Simulation summary

Ti₃Nb₂N₅ in R-3m | PET-OMat-S (machine-learned potential) | volume per atom 10.2 A^3/atom
KInOSe in Pmm2, [100] axis strained uniaxially by -2.4% | MACE-MPA-0 (machine-learned potential) | volume per atom 25.9 A^3/atom
zincblende BeTe | DFT-PBE | volume per atom 22.8 A^3/atom
Cu₂InGaO₄ in P-3m1 | PET-OMat-S+D3(BJ) (machine-learned potential) | volume per atom 12.5 A^3/atom
fcc Al | PBEsol+SOC | volume per atom 16.1 A^3/atom [experimental value: volume = 16.41 Å³/atom (diffraction)]
ordered Ge₀.₆₂₅Si₀.₃₇₅ in Cm, biaxially strained by +2% in the (001) plane | PET-MAD-S 1.6 (machine-learned potential) | volume per atom 22.3 A^3/atom
ordered Mg₀.₅Zn₀.₅S in P-4m2 | MACE-MPA-0+D3(BJ) (machine-learned potential) | volume per atom 20.9 A^3/atom
Zr₂Ag in I4/mmm, P = 4.5 GPa | PET-OMAD-S (machine-learned potential) | volume per atom 19.6 A^3/atom [experimental value: Zr2Ag (I4/mmm) at ambient pressure: volume = 21.08 Å³/atom (diffraction)]
Hg₂Zn₂S₃Se in P3m1 | RPBE | volume per atom 25.6 A^3/atom
Hg2CdSeTe2 in I-4m2 | DFT-PBE | volume per atom 34.7 A^3/atom
ScPt₃B in Pm-3m | DFT-PBE | volume per atom 15.4 A^3/atom
CsCl-type LiAu in Pm-3m | DFT-PBEsol | volume per atom 14.5 A^3/atom
BiSbS₃ in C2/m | PBE+D3(BJ) | volume per atom 24.0 A^3/atom
HgGa₅ in P-6m2 | PET-OMAD-S (machine-learned potential) | volume per atom 18.9 A^3/atom
Li₂AgSn in Fm-3m | DFT (r2SCAN) | volume per atom 17.1 A^3/atom [experimental value: volume = 17.68 Å³/atom (diffraction)]
CuHFCl in R3m | DFT (LDA) | volume per atom 15.4 A^3/atom